AlPO4 (P6)
functional: r2SCAN meta-GGA
average volume per atom: 19.2 Å^3/atom
expt.: AlPO4 (P3121): volume 12.89 Å³/atom (diffraction)

CaTa8C8 (Cmmm, No. 65)
functional: r2SCAN meta-GGA
average volume per atom: 13.8 Å^3/atom